First-principles data

DFT (PBE) predicts that NbCrCSi [R3m] (6 GPa) has a magnetization M of 0.17 μ_B/atom.

DFT (PBEsol) predicts that NaCrSe2 [R-3m] (uniaxial strain ε = +0.75% along [1-100]) has a magnetization M of 0.75 μ_B/atom. As measured, unstrained NaCrSe2 (R-3m) has a saturation moment per atom of 0.75 μB (single crystal, in a saturating field, 2 K, SQUID magnetometry).

DFT (PBE) predicts that CsTiBr3 [P63/mmc] has a magnetization M of 0.30 μ_B/atom.

revTPSS gives CsCl-type CoFe a magnetization M of 2.28 μ_B/atom. Experiment gives it a saturation moment per atom of 2.5 μB (0 K).

DFT (PBE) predicts that CaCoNiP2 [I-4m2] (uniaxial strain ε = +3.6% along [001]) has a magnetization M of 0.20 μ_B/atom.

HSEsol gives K6MnTe4 [P63mc] (spins ferromagnetic) a magnetization M of 0.45 μ_B/atom.

DFT (PBE) gives B2 CoSi (+3.6% (111) biaxial strain, out-of-plane dimension fixed) a magnetization M of 0.34 μ_B/atom.

PBE+SOC predicts that RhCu [P-6m2] has a magnetization M of 0.00 μ_B/atom.

RPBE predicts that CaCoNiAs2 [I-4m2] (+2% isotropic strain within the (110) plane) has a magnetization M of 0.20 μ_B/atom.

DFT (r2SCAN) predicts that CoIrAl2 [Fm-3m] (fixed LiIrAl2 cell) has a magnetization M of 0.17 μ_B/atom.

PBE+U predicts that Ag2MnSiO4 [P-3m1] has a magnetization M of 0.40 μ_B/atom.

hybrid DFT (HSE06) gives MgNiTi2O6 [R3] (+2% biaxial strain in the (0001) plane, other dimensions held) a magnetization M of 0.20 μ_B/atom.

DFT (PBE) predicts that ordered Fe2Ga0.5Al0.5B2 [Cmmm] (moments aligned ferromagnetically) has a magnetization M of 0.54 μ_B/atom.

PBE+U predicts that CaNiV3O10 [P-1] has a magnetization M of 0.20 μ_B/atom.

DFT (LDA) gives HfCrC [P3m1] (fixed HfMoC cell) a magnetization M of 0.22 μ_B/atom.

DFT (LDA) gives GaCoO3 [Pm-3m] a magnetization M of 0.27 μ_B/atom.

DFT (PBEsol) gives CoPt2Ni [Cmmm] (-0.75% isotropic strain within the (100) plane) (remark: not the ground state) a magnetization M of 0.00 μ_B/atom.

DFT (PBE) predicts that κ-Fe3AlC has a magnetization M of 0.61 μ_B/atom.

DFT (PBEsol) gives BaAl2RuO6 [P2_1/m] a magnetization M of 0.20 μ_B/atom.

DFT (PBE) predicts that FeCoGa2 [P4/mmm] (uniaxial strain ε = -1.2% along [110]) has a magnetization M of 0.10 μ_B/atom.

DFT (r2SCAN) predicts that Sr2RhO4 [I4/mmm] (3 GPa) has a magnetization M of 0.16 μ_B/atom.

PBE+U gives RhMn3O6 [P2_1/c] a magnetization M of 1.20 μ_B/atom.

rSCAN gives cubic CaRuO3 (remark: doubtful: the run may have ended in a false, metastable or unconverged electronic or spin state) a magnetization M of 0.00 μ_B/atom.

DFT (PBE) gives Co3Ge2 [P-6m2] a magnetization M of 0.39 μ_B/atom.